{"compound": "tetragonal Nb1 O7 Sc1 Sr3", "space_group": "No. 107", "system": "on the lattice of Sr3GaNbO7", "method": "MS2", "calculated minimum vertical band gap [eV]": 0.688}
{"compound": "2H-SiC", "space_group": "P63mc", "system": "-1% uniaxial strain along [0001]", "method": "WC", "calculated minimum vertical band gap [eV]": 3.782, "measured": "unstrained SiC (3C, F-43m): smallest direct gap 6.0 eV (298 K)"}
{"compound": "orthorhombic Ge1 O4 Sn1", "space_group": "No. 65", "system": "+1% biaxial strain in the (001) plane", "method": "DFT-PBEsol", "calculated minimum vertical band gap [eV]": 0.832}
{"compound": "cuprite (Cu2O)", "method": "DFT-PBEsol", "calculated minimum vertical band gap [eV]": 0.550, "measured": "band gap 2.17 eV (cuprite)"}
{"compound": "GeSi3", "space_group": "Pm", "method": "HSE06@PBE", "calculated minimum vertical band gap [eV]": 1.217}
{"compound": "trigonal La1 Lu1 O3", "space_group": "No. 164", "system": "at 1.5 GPa", "method": "PBE0@PBE", "calculated minimum vertical band gap [eV]": 6.257, "measured": "La1 Lu1 O3 (perovskite, Pnma) at ambient pressure: optical gap 5.6 eV"}
{"compound": "In1 S1", "system": "2D sheet", "method": "revPBE+D3(BJ)", "calculated minimum vertical band gap [eV]": 2.032}
{"compound": "rhombohedral Al1 O3 Y1", "space_group": "No. 167", "method": "HSE06@PBE", "calculated minimum vertical band gap [eV]": 7.088}
{"compound": "rhombohedral Li1 Na1 Nb1 O6 Ta1", "space_group": "No. 146", "system": "+3% biaxial strain in the (11-20) plane", "method": "HSE06@PBE", "calculated minimum vertical band gap [eV]": 4.882}
{"compound": "fluorite MgF2", "method": "GW (G0W0@PBE)", "calculated minimum vertical band gap [eV]": 10.71, "measured": "MgF2 (P42/mnm): band gap 12.0 eV"}
{"compound": "orthorhombic La1 N1 O2 Zr1", "space_group": "No. 51", "method": "HSE06@PBE", "calculated minimum vertical band gap [eV]": 2.546, "measured": "La1 N1 O2 Zr1 (Pnma): band gap 2.8 eV"}
{"compound": "β-TaNO", "space_group": "No. 14", "system": "-3.6% uniaxial strain along [001]", "method": "HSE06@PBE", "calculated minimum vertical band gap [eV]": 3.214, "measured": "unstrained TaNO (P21/c): smallest direct gap 2.67 eV (powder, optical)"}
{"compound": "monoclinic Ga1 N6 Sc5", "space_group": "No. 12", "system": "+3% shear strain between [001] and [010]", "method": "vdW-DF2", "calculated minimum vertical band gap [eV]": 0.575}
{"compound": "rhombohedral As6 Ga2 In5 P1", "space_group": "No. 160", "method": "DFT-r2SCAN", "calculated minimum vertical band gap [eV]": 0.206}
{"compound": "cubic Rb2SnI6", "method": "PW91", "remark": "doubtful: the gap is so narrow that the bands may be crossed or inverted", "calculated minimum vertical band gap [eV]": 0.122}
{"compound": "monoclinic S6 Sn2 Zr1", "space_group": "No. 12", "system": "-2.25% biaxial strain in the (001) plane", "method": "DFT-PBEsol", "calculated minimum vertical band gap [eV]": 1.091}